Calculated properties

When Si3N4 (beta, P63/m) is measured, the highest zone-centre phonon is 1045 cm⁻¹ (ceramic, 300 K, micro-Raman). We ran PBE on gamma-Si3N4 (Fd-3m) (remark: without LO-TO splitting) and found that its highest optical phonon frequency at Γ is 937 1/cm.

When FeNiO2 (P4/mmm, tetragonal) is calculated with MACE-MPA-0 (machine-learned potential) (remark: without LO-TO splitting), the highest optical phonon frequency at Γ is 429 1/cm.

When LaScO3 (P3m1, trigonal) is calculated with SevenNet-0+D3(BJ) (machine-learned potential) (remark: without LO-TO splitting), the highest optical phonon frequency at Γ is 588 1/cm.

In the lab, unstrained IrO2 (rutile, P42/mnm) shows a highest zone-centre phonon of 752 cm⁻¹ (A1g, highest of Raman-active modes only, Raman scattering). We ran PET-OMAD-S (machine-learned potential) on rutile-type IrO2 (ε = +2% along [001], all other strain components zero) (remark: without LO-TO splitting) and found that its highest optical phonon frequency at Γ is 749 1/cm.

When 1T-TaSe2 (+2% biaxial strain parallel to (0001), zero out-of-plane strain) is calculated with rev-vdW-DF2 (remark: without LO-TO splitting), the highest optical phonon frequency at Γ is 252 1/cm.

When YSc2InN4 (P4/mmm, tetragonal) is calculated with PBE (remark: without LO-TO splitting), the highest optical phonon frequency at Γ is 608 1/cm.

When PrGa2Al2 (I4/mmm, tetragonal) is calculated with SevenNet-0 (machine-learned potential) (remark: without LO-TO splitting), the highest optical phonon frequency at Γ is 219 1/cm.

When MgPdO2 (Pmna, orthorhombic) is calculated with PBE (remark: without LO-TO splitting), the highest optical phonon frequency at Γ is 607 1/cm.